1. BaZnO2 (P3121): ensemble Monte Carlo (on r²SCAN's valleys corrected by HSE06) maximum of the electron velocity–field curve 1.70 10⁷ cm/s, field strength at which the electron drift velocity rises to 90% of its maximum 360 kV/cm, longitudinal electron mobility (∥ E, Monte Carlo) 87 cm²/(V s), average energy per electron in an electric field of 300 kV/cm 0.112 eV, average electron velocity over the first 50 nm at 300 kV/cm 1.32 10⁷ cm/s, v_drift (electrons, F = 300 kV/cm) 1.37 10⁷ cm/s
2. Li5BiS4 (P2/m): HSE06 calculated Eg^dir 3.08 eV, density 3.44 g cm⁻³, decomposition energy ΔEd (compound minus competing phases) 28 meV atom⁻¹
3. Li2CrO4 (Pmn21): HSE06 calculated bandgap energy 4.51 eV
4. NaCl-type CaTe: G0W0 with spin-orbit coupling calculated bandgap energy 2.91 eV [lab value: optical gap 4.1 eV]